DFT results

We ran WC on Pd6SbTl in #123 and found that its density of states within about 0.2 eV of the Fermi level is 0.371 states/eV per atom.
When ReFe2Si3 in Cmmm is calculated with DFT-LDA, the density of states within about 0.2 eV of the Fermi level is 0.757 states/eV per atom, the spin polarisation near the Fermi level is -31.54 %, the shear modulus (Hill average) is 99.90 GPa, the Young's modulus (Hill average) is 257.5 GPa, the largest spin moment on one atom is 1.359 μB and the magnetocrystalline anisotropy (positive for an easy axis) is -0.309 meV/atom.
We ran SOGGA on Zn8Pb in I4/mmm and found that its density of states within about 0.2 eV of the Fermi level is 0.282 states/eV per atom.
When MgTiGa2 in P4/mmm is calculated with TM, the density of states within about 0.2 eV of the Fermi level is 0.358 states/eV per atom and the mean Fermi velocity is 5.447 10⁵ m/s.
When hexagonal Sb2Te in #164 (-3% strain applied along the [11-20] axis) is calculated with HSE06+D3(BJ), the density of states within about 0.2 eV of the Fermi level is 0.084 states/eV per atom, the energy relative to the unstrained cell is 4.652 meV/atom and the uniaxial stress, positive in tension is -1.709 GPa.
We ran r2SCAN-L on NbSi2Ti3 in #42 and found that its density of states within about 0.2 eV of the Fermi level is 0.564 states/eV per atom.
We ran PBEsol+SOC on ordered FrPdBr1.5Cl1.5 in #166 (remark: doubtful: a missing or small moment may come from starting with too little spin, or none) and found that its density of states within about 0.2 eV of the Fermi level is 0.296 states/eV per atom.
When AlIrMnNi in #47 is calculated with MS-B86bl (remark: doubtful: it relaxed to a cell whose proportions differ from the given one's by over 8%), the density of states within about 0.2 eV of the Fermi level is 0.389 states/eV per atom, the mean Fermi velocity is 4.351 10⁵ m/s, the spin polarisation near the Fermi level is 8.01 % and the largest spin moment on one atom is 3.678 μB.
When uranium boron carbide (UBC) in #63 (biaxially strained by +2.4% in the (001) plane, cell otherwise fixed) is calculated with PBEsol+SOC, the density of states within about 0.2 eV of the Fermi level is 1.577 states/eV per atom, the energy relative to the unstrained cell is 23.57 meV/atom and the mean in-plane stress, positive in tension is 12.39 GPa.
When Pt5Ag in P4/mmm (+0.8% biaxial strain in the (100) plane) is calculated with HSE06 hybrid DFT, the density of states within about 0.2 eV of the Fermi level is 0.908 states/eV per atom, the energy relative to the unstrained cell is 2.057 meV/atom and the mean in-plane stress, positive in tension is 2.293 GPa.
When AlCo2Fe in #123 is calculated with r2SCAN meta-GGA, the density of states within about 0.2 eV of the Fermi level is 0.229 states/eV per atom, the mean Fermi velocity is 5.774 10⁵ m/s, the spin polarisation near the Fermi level is 60.25 % and the largest spin moment on one atom is 2.929 μB. Measurements on CoFe0.5Al0.5 (Pm-3m) find an ordered moment of 2.68 μB (film, 10 nm, for Fe, 300 K, XMCD sum rules).
We ran HSE06 hybrid DFT on MnSe4Si in #12 ((100) biaxial strain, ε = -0.5%) and found that its density of states within about 0.2 eV of the Fermi level is 0.101 states/eV per atom, its spin polarisation near the Fermi level is 74.03 % and its largest spin moment on one atom is 3.698 μB.
When FeIrSi2Y in #119 ((001) biaxial strain, ε = +2%) is calculated with HSE06 hybrid DFT, the density of states within about 0.2 eV of the Fermi level is 0.279 states/eV per atom, the energy relative to the unstrained cell is 13.55 meV/atom and the mean in-plane stress, positive in tension is 6.824 GPa.
We ran HSE06 hybrid DFT on TiNi6Al in Pmm2 and found that its density of states within about 0.2 eV of the Fermi level is 0.283 states/eV per atom.
When Ge2HfNb3Si2 in #6 (+2.4% shear deformation between [001] and [010]) is calculated with DFT (PBEsol), the density of states within about 0.2 eV of the Fermi level is 0.566 states/eV per atom, the energy relative to the unstrained cell is 3.828 meV/atom and the shear stress is 3.193 GPa.
We ran DFT (PBEsol) on FeGeNi2 in #225 and found that its density of states within about 0.2 eV of the Fermi level is 0.827 states/eV per atom, its mean Fermi velocity is 3.358 10⁵ m/s, its spin polarisation near the Fermi level is -44.03 % and its largest spin moment on one atom is 2.677 μB.